- tetragonal Tl2ZnSiTe4 (space group #121): HSE06 hybrid DFT calculated band-gap energy 0.88 eV
- triclinic GeSiB2As4O13 (space group #1): HSE06 hybrid DFT calculated band-gap energy 5.82 eV
- CaMg2Sb2 (space group P-3m1): HSE06 hybrid DFT calculated band-gap energy 1.34 eV
- cubic magnesium hafnium nitride (Mg4HfN4) (space group #215): HSE06 hybrid DFT calculated band-gap energy 3.55 eV
- monoclinic calcium indium gallium oxide (CaInGaO4) (space group #14): HSE06 hybrid DFT calculated band-gap energy 4.19 eV
- OF2 (space group Aea2): HSEsol calculated band-gap energy 6.43 eV
- Cs2Nd2(SeO3)(TeO3)I4 (space group Pm): HSE06 hybrid DFT (remark: 4f levels left out) calculated band-gap energy 4.40 eV
- triclinic ruthenium molybdenum telluride (RuMo2Te4) (space group #2): HSE06 hybrid DFT calculated band-gap energy 0.40 eV
- MgBe2S3 (space group P3m1): HSE06 hybrid DFT calculated band-gap energy 3.87 eV
- ScZrPt2SnBi (space group P-4m2): r2SCAN meta-GGA calculated band-gap energy 0.83 eV
- tetragonal strontium titanium nitride (SrTiN2) (space group #129): r2SCAN meta-GGA calculated band-gap energy 1.18 eV [experiment: band gap 1.63 eV (polycrystal, optical absorption edge)]
- hexagonal lanthanum titanium oxide (La2Ti4O11) (space group #173): HSE06 hybrid DFT calculated band-gap energy 4.37 eV